Computed values

- BaNiF4 [Cmc21]: HSE06 largest local spin magnetic moment μ_spin 1.798 μB; vs experiment: ordered moment = 1.96 μB (for Ni, 4.2 K, powder neutron diffraction)
- stannite-type HgCu2SiTe4: r²SCAN+D3(BJ) computed largest Eg near the Fermi energy 0.322 eV, computed electronic gap between occupied and empty levels 0.322 eV
- InGa2BAs4 [Cm], (010) surface, 9.8 Å film: HSE03 conduction band minimum below the vacuum level 4.12 eV
- (010)-oriented orthorhombic PdMo2Hf3 surface [Cmmm], 6.9 Å thick film: HISS computed band gap 0.00 eV
- Cr3Si-type SnMo3, Ga_Sn center, 1 out of 8: r²SCAN mean density of states in a window of roughly ±0.4 eV centred on EF 0.540 states/eV per atom
- rhombohedral palladium monotelluride [R3m]: optB88-vdW mean density of states in a window of roughly ±0.4 eV centred on EF 0.467 states/eV per atom
- (100)-oriented tetragonal CuCo2Ru surface [I-4m2], 3.5 Å thick film: GGA-PBEsol magnetic moment 0.89 μB/atom
- (010)-oriented orthorhombic WNb surface [Cmmm], 6.8 Å thick film: r²SCAN+rVV10 electron work function 4.83 eV
- PtNiAl2, (110) film, about 8 Å thick, with Fe for the outermost Al: HSEsol largest local spin magnetic moment μ_spin 3.608 μB
- (101)-oriented tetragonal InCu2Sc2 surface [P4/mbm], 12.3 Å thick film: AM05 electron work function 2.88 eV
- triclinic Cu2PdPt8 [P-1]: r²SCAN mean density of states in a window of roughly ±0.4 eV centred on EF 1.113 states/eV per atom
- orthorhombic mercury(II) oxide, Ge_Hg center, 1 out of 16: r²SCAN+rVV10 substitution energy E_sub -1.69 eV
- tetragonal titanium monotelluride [P4/nmm], V_Ti[0] center, 32-atom host supercell, Te-rich regime: rVV10 E_f -0.35 eV
- Sr4Ag [I4/m]: r²SCAN+D3(BJ) mean density of states in a window of roughly ±0.2 eV centred on EF 1.159 states/eV per atom
- cubic AgLuCs2Cl6 [Fm-3m], V_Cl[0] center, 40-atom supercell, referenced to the pure elements: r²SCAN E_f 4.08 eV
- (100)-oriented orthorhombic NiZrSi2 surface [Cmcm], 9.2 Å thick film: GGA-PBEsol surface energy 1.98 J/m²